Crystal & Symmetry & Case & Method & Volume [Å³/atom] & experimental value \\
\hline
C$_2$GeSi & R3m & - & optB88-vdW & 11.6 & - \\
LaPt & Cmcm & - & PBEsol & 24.3 & - \\
NaTlZn2F6 & Pmm2 & at 5 GPa & SevenNet-0 (machine-learned potential) & 13.2 & - \\
AlAsNi$_2$ & Pmc2$_1$ & +1% biaxial strain in the (100) plane & PBEsol & 13.1 & - \\
B2 MgPd & - & - & LDA & 15.0 & volume 15.78 Å³/atom (diffraction) \\
K$_2$O$_7$Zn$_6$ & P4$_2$/mnm & -1.6% biaxial strain in the (001) plane & PBEsol & 12.8 & unstrained K2O7Zn6 (P42nm): volume 13.20 Å³/atom (diffraction) \\
S$_3$SeSnW & Pm & - & PBE+D3(BJ) & 21.2 & - \\
Hf2Ti2Si3Ge & Pm & - & PET-MAD-S 1.6 (machine-learned potential) & 16.2 & - \\
FeSeTe & Pmn2$_1$ & - & WC & 18.3 & - \\
GePd & P6$_3$/mmc & - & PBEsol & 19.8 & GePd (Pnma): volume 15.75 Å³/atom (diffraction) \\
cubic BaO$_3$Zr & Pm-3m & - & PBEsol & 14.6 & volume 14.73 Å³/atom (diffraction) \\
Ge$_3$O$_8$Sn$_5$ & Cm & at 1 GPa & LDA & 15.1 & - \\
TaNbN2 & P-6 & +1.5% biaxial strain in the (0001) plane & PET-MAD-S 1.6 (machine-learned potential) & 11.8 & - \\
O$_4$SiZr & P2/c & at 3 GPa & PET-MAD-S 1.6 (machine-learned potential) & 11.0 & O4SiZr (I41/amd) at ambient pressure: volume 10.94 Å³/atom (diffraction) \\
gamma-Ca$_2$O$_4$Si & Pnma & -1.5% biaxial strain in the (001) plane & rigid-ion Morse (force field) & 13.6 & unstrained Ca2O4Si (Pnma): volume 13.72 Å³/atom (diffraction) \\
LaPbAlTiO6 & F-43m & - & MACE-MPA-0+D3(BJ) (machine-learned potential) & 11.6 & - \\
Ir$_4$ScZr & F-43m & - & PBE & 16.9 & - \\
cubic LiNbO$_3$ & - & - & LDA & 11.7 & LiNbO3 (R3c): volume 10.62 Å³/atom (300 K, diffraction) \\
rhombohedral BaO$_3$Ti & R3m & -3% biaxial strain in the (0001) plane & PBE & 12.9 & unstrained BaO3Ti (R3m): volume 12.85 Å³/atom (diffraction) \\
Al$_3$AsNP & P3m1 & -1% biaxial strain in the (0001) plane & r2SCAN & 17.3 & - \\
AlLi & P-6m2 & - & PBEsol & 15.9 & - \\
SSeW & P-3m1 & -2.4% biaxial strain in the (0001) plane & PET-OMat-S+D3(BJ) (machine-learned potential) & 18.1 & - \\
As$_3$BiGa$_4$ & Pmm2 & - & GFN1-xTB (tight binding) & 27.2 & - \\
SnGe2Se3 & Immm & - & PBE & 24.4 & - \\
As$_2$F$_{12}$LiNa & R-3m & - & SevenNet-0 (machine-learned potential) & 15.3 & - \\
Cd$_6$HgTe$_7$ & R3m & - & PBE & 36.5 & - \\
NbMoCSi & P3m1 & P3m1 order with 14% unlike pairs & PBEsol & 12.9 & - \\
VCo3N & Pm-3m & +1.5% biaxial strain in the (001) plane & PBE & 10.8 & - \\
KO$_6$ScTi$_2$ & I-42m & - & PBEsol & 10.8 & - \\
Ge7C & C2/m & +1.5% biaxial strain in the (001) plane & PBEsol & 20.3 & - \\
matlockite (ClFPb) & - & - & PET-OMat-S (machine-learned potential) & 21.1 & volume 20.31 Å³/atom (diffraction) \\
GaIn$_3$SSe$_3$ & P3m1 & +0.5% biaxial strain in the (0001) plane & PET-OMAD-S+D3(BJ) (machine-learned potential) & 25.8 & - \\